* Ni₂AuSn₄ (R3̄m, no. 166), neutral tin-on-nickel antisite (Sn_Ni), 28 atoms/cell: HSE D(E) averaged from about 0.4 eV below to about 0.4 eV above EF 0.280 states/eV per atom
* PbBPO5 (P3121), neutral O interstitial, 24-atom cell: optB86b-vdW calculated largest energy gap near the Fermi level 4.163 eV, calculated occupied-unoccupied gap 4.163 eV
* Au₇Ag₆ (R3̄m, no. 166): EAM (force field) lowest zone-centre optic mode frequency (negative when imaginary) 24.90 cm-1
* Cd₃HgZn₂S₆ (P3m1, no. 156), tellurium-for-sulfur substitution (Te_S) (site 5 of 6), 1/18 substitution: LDA (remark: doubtful: it includes the strain energy of another functional's geometry) energy of substitution 0.62 eV
* Ba₃NiO₄ (R3̄c, no. 167): WC maximum local spin moment 1.246 μB
* Mg₂GaIn₃O₈ (R3m, no. 160): HSE calculated bandgap 3.01 eV
* Cu₃Sn (P6₃/mmc, no. 194), beryllium-for-tin substitution (Be_Sn), 1/6 substitution: HSE (remark: doubtful: it includes the strain energy of another functional's geometry) energy of substitution 0.86 eV
* ordered Al₀.₅Ga₀.₅Te (Cm, no. 8): HSE06+D3(BJ) mh* (harmonic average over directions) 0.260 mₑ, GH 20.59 GPa, isotropic Young's modulus in the Voigt–Reuss–Hill (VRH) scheme 50.77 GPa, highest Gamma-point phonon wavenumber of the calculated cell 397.4 cm-1, enthalpy of mixing ΔH_mix from the R3̄m end members GaTe and AlTe -12.45 meV per atom, polycrystalline Poisson's ratio ν (Hill average) 0.233
* ScPd₂In₂ (P3̄m1, no. 164): LDA D(E) averaged from about 0.4 eV below to about 0.4 eV above EF 0.374 states/eV per atom
* TiO2 (P3121), Cl substituting for O, 1 in 18: vdW-DF-C09 (remark: doubtful: it includes the strain energy of another functional's geometry) energy of substitution 2.96 eV
* MnWN₂ (P6₃/mmc, no. 194), neutral tungsten vacancy (V_W), 32 atoms/cell: rVV10 (remark: doubtful) total magnetic moment per cell 17.49 μB
* MgHf₃N (Cmcm, no. 63): GGA-PBEsol lowest zone-centre optic mode frequency (negative when imaginary) 77.73 cm-1
* PtAg₃Zn₄, (110)-oriented film, ≈8 Å thick, Ag → Cu substitution at the outermost Ag sites: GGA-PBEsol D(E) averaged from about 0.2 eV below to about 0.2 eV above EF 0.311 states/eV per atom
* disodium calcium diphosphate (Na₂CaP₂O₇) (P1̄, no. 2), germanium-for-phosphorus substitution (Ge_P) (site 2 of 2), 1/8 substitution: RS-DDH (remark: doubtful) calculated largest energy gap near the Fermi level 4.885 eV
* W2MoAl (P42/mmc), Zn substituting for Al, 1 in 8: r²SCAN cell parameter a 4.984 angstrom, unit cell dimension c 4.915 angstrom, mean distance between the dopant and its 12 nearest neighbours 2.769 angstrom, change in average atomic volume -0.184 %
* BaLa₂Co(112̄0) slab (R3m, no. 160), 4.1 Å thick layer: HSE D(E) averaged from about 0.2 eV below to about 0.2 eV above EF 0.715 states/eV per atom
* SrNi₂Ga₂(100) slab (P4/nmm, no. 129), 6.3 Å thick layer: OFR2 D(E) averaged from about 0.2 eV below to about 0.2 eV above EF 0.514 states/eV per atom
* sodium tetrachlorogallate (NaGaCl₄) (P2₁2₁2₁, no. 19), cadmium-for-sodium substitution (Cd_Na), 1/4 substitution: PET-OMat-S (machine-learned potential) energy of substitution 3.03 eV
* Ta2Mo5 (R-3m), (0001) surface, 12.8 Å film: v2-sregTM calculated bandgap 0.00 eV
* Sc₈Co₆GaGe (I4/mmm, no. 139): r²SCAN magnetic moment 0.16 μB per atom
* ordered Cd₀.₅Hg₀.₅Te (Pm, no. 6): r²SCAN cell parameter a 8.043 angstrom, lattice parameter b 4.646 angstrom, unit cell dimension c 11.36 angstrom
* YNiAl₄Ge₂(112̄0) slab (R3̄m, no. 166), 10.2 Å thick layer: r²SCAN mean nearest-neighbour (NN) spacing 2.484 angstrom, separation of the film's two opposite outermost atomic planes 8.559 angstrom, closest atom–atom distance 2.335 angstrom
* Mn₆CN₂ (P3̄1m, no. 162): GGA-PBEsol E_form -0.32 eV/atom
* MnRuCoSn(110) slab (F4̄3m, no. 216), 4.3 Å thick layer: PBEsol+SOC surface energy 1.84 J m-2
* Al₅PAs₂Sb₂ (R3m, no. 160), neutral copper at an interstitial site (Cuᵢ), 40 atoms/cell: revM06 (remark: doubtful) total magnetic moment per cell 0.500 μB, maximum local spin moment 0.059 μB
* BaZnCl4 (Pbcn): HSE cell volume per atom 29.2 A^3/atom; vs experimental value: volume 28.37 Å³/atom (diffraction)
* Ti₆CoCu₅(001) slab (C2/m, no. 12), 6.3 Å thick layer: GGA-PBEsol magnetic moment 0.31 μB per atom
* MgZn₃Ge₂O₈ (R3̄m, no. 166): rigid-ion Morse (force field) cell volume per atom 10.1 A^3/atom
* Ca₂LaSbO₆ (P2₁/c, no. 14): HSE cell volume per atom 14.0 A^3/atom
* Ta₄Ir(100) slab (I4/m, no. 87), 10.7 Å thick layer: r²SCAN calculated bandgap 0.00 eV
* cation-ordered rock salt trilithium niobate, nickel-for-lithium substitution (Ni_Li), 1/12 substitution: GGA-PBEsol energy of substitution 4.01 eV
* MgYIr₄ (F4̄3m, no. 216): WC D(E) averaged from about 0.4 eV below to about 0.4 eV above EF 0.827 states/eV per atom